When trigonal HgMg$_{5}$S$_{3}$Se$_{3}$ (P3m1) is calculated with PBEsol, the C$_{13}$ is 36.07 GPa, the C$_{33}$ is 84.02 GPa, the C$_{44}$ is 13.40 GPa, the ν$_{H}$ is 0.362, the v$_{L}$ (polycrystal) is 4.488 km s⁻¹ and the transverse elastic wave velocity in the polycrystal is 2.085 km s⁻¹. We ran PBEsol on rhombohedral LaNi$_{2}$Ga (R-3m) and found that its C$_{13}$ is 58.85 GPa, its C$_{33}$ is 127.8 GPa, its C$_{44}$ is 21.40 GPa, its free-carrier plasma energy averaged over all directions is 4.770 eV, its in-plane Drude plasma frequency is 5.234 eV and its c-axis Drude plasma frequency is 3.672 eV. When rhombohedral HgZn$_{2}$S$_{3}$ (R3m) is calculated with PBEsol, the C$_{13}$ is 49.68 GPa, the C$_{33}$ is 134.8 GPa, the C$_{44}$ is 22.59 GPa, the ν$_{H}$ is 0.339, the v$_{L}$ (polycrystal) is 4.316 km s⁻¹ and the transverse elastic wave velocity in the polycrystal is 2.128 km s⁻¹. We ran PBEsol on tetragonal Ti$_{4}$FeS$_{4}$ (I4/m) and found that its C$_{13}$ is 72.60 GPa, its C$_{33}$ is 203.6 GPa, its C$_{44}$ is 88.36 GPa, its highest zone-center phonon frequency of the computed cell is 387.4 cm-1, its highest spin magnetic moment among all atomic sites is 1.978 Bohr magnetons and its E$_{mix}$ (ref. Ti$_{5}$S$_{4}$ and Fe$_{5}$S$_{4}$, both I4/m) is -124.3 meV atom⁻¹. When tetragonal ZnAlBS$_{4}$ (I-4) is calculated with LDA, the C$_{13}$ is 63.84 GPa, the C$_{33}$ is 103.7 GPa, the C$_{44}$ is 56.35 GPa, the ν$_{H}$ is 0.281, the v$_{L}$ (polycrystal) is 6.220 km s⁻¹ and the transverse elastic wave velocity in the polycrystal is 3.431 km s⁻¹. When D022 TiAl3 (I4/mmm) is calculated with r2SCAN, the C$_{13}$ is 50.13 GPa, the C$_{33}$ is 236.2 GPa, the C$_{44}$ is 104.5 GPa, the ν$_{H}$ is 0.172, the v$_{L}$ (polycrystal) is 8.464 km s⁻¹ and the transverse elastic wave velocity in the polycrystal is 5.325 km s⁻¹. When it is measured, the C13 is 45.5 GPa (tetragonal, single crystal), the C33 is 217.5 GPa (tetragonal, single crystal), the C44 is 92 GPa (tetragonal, single crystal) and the Poisson's ratio is 0.16 (single crystal). When CsCaLaCl6 (P312) is calculated with LDA (remark: doubtful: it relaxed to a cell whose proportions differ from the given one's by over 8%), the C$_{13}$ is 8.93 GPa, the C$_{33}$ is 9.64 GPa, the C$_{44}$ is 5.97 GPa, the ν$_{H}$ is 0.337, the v$_{L}$ (polycrystal) is 2.586 km s⁻¹ and the transverse elastic wave velocity in the polycrystal is 1.281 km s⁻¹. We ran PBEsol on rhombohedral Zn$_{5}$Se$_{3}$Te$_{2}$ (R3m) and found that its C$_{13}$ is 34.12 GPa, its C$_{33}$ is 106.8 GPa, its C$_{44}$ is 22.95 GPa, its ν$_{H}$ is 0.301, its v$_{L}$ (polycrystal) is 4.094 km s⁻¹ and its transverse elastic wave velocity in the polycrystal is 2.184 km s⁻¹. We ran PBEsol on MgZrRuAg (P4mm) and found that its C$_{13}$ is 85.73 GPa, its C$_{33}$ is 112.1 GPa, its C$_{44}$ is 50.58 GPa, its free-carrier plasma energy averaged over all directions is 4.238 eV, its in-plane Drude plasma frequency is 3.864 eV and its c-axis Drude plasma frequency is 4.901 eV. We ran PBEsol on NiPtBi2 (P-3m1) and found that its C$_{13}$ is 87.93 GPa, its C$_{33}$ is 186.4 GPa, its C$_{44}$ is 44.71 GPa, its ν$_{H}$ is 0.352, its v$_{L}$ (polycrystal) is 3.483 km s⁻¹ and its transverse elastic wave velocity in the polycrystal is 1.666 km s⁻¹. When tetragonal CoFeSb (P4/nmm) is calculated with PBEsol, the C$_{13}$ is 93.44 GPa, the C$_{33}$ is 238.2 GPa, the C$_{44}$ is 61.93 GPa, the ν$_{H}$ is 0.296, the v$_{L}$ (polycrystal) is 4.426 km s⁻¹ and the transverse elastic wave velocity in the polycrystal is 2.384 km s⁻¹. When tetragonal NbNi$_{8}$ (I4/mmm) is calculated with PBEsol, the C$_{13}$ is 194.1 GPa, the C$_{33}$ is 307.4 GPa, the C$_{44}$ is 133.3 GPa, the highest spin magnetic moment among all atomic sites is 0.150 Bohr magnetons, the ν$_{H}$ is 0.321 and the v$_{L}$ (polycrystal) is 6.156 km s⁻¹. When InBAl6N8 (P3m1) is calculated with PBEsol, the C$_{13}$ is 112.2 GPa, the C$_{33}$ is 401.2 GPa, the C$_{44}$ is 84.26 GPa, the ν$_{H}$ is 0.358, the empirical-model Hv is 9.317 GPa and the v$_{L}$ (polycrystal) is 8.398 km s⁻¹. We ran rVV10 on rhombohedral Pb$_{2}$Bi$_{2}$STe$_{4}$ (R3m) and found that its C$_{13}$ is 23.65 GPa, its C$_{33}$ is 42.21 GPa, its C$_{44}$ is 4.23 GPa and its ν$_{H}$ is 0.380. When tetragonal InAl$_{4}$P$_{5}$ (I-4m2) is calculated with HSE06, the C$_{13}$ is 64.72 GPa, the C$_{33}$ is 128.2 GPa, the C$_{44}$ is 60.56 GPa, the ν$_{H}$ is 0.269, the empirical-model Hv is 7.128 GPa and the v$_{L}$ (polycrystal) is 7.146 km s⁻¹. When hexagonal MgZn$_{2}$Se$_{3}$ (P6$_{3}$mc) is calculated with PBEsol, the C$_{13}$ is 36.64 GPa, the C$_{33}$ is 106.2 GPa, the C$_{44}$ is 16.83 GPa, the ν$_{H}$ is 0.334, the v$_{L}$ (polycrystal) is 4.337 km s⁻¹ and the transverse elastic wave velocity in the polycrystal is 2.163 km s⁻¹.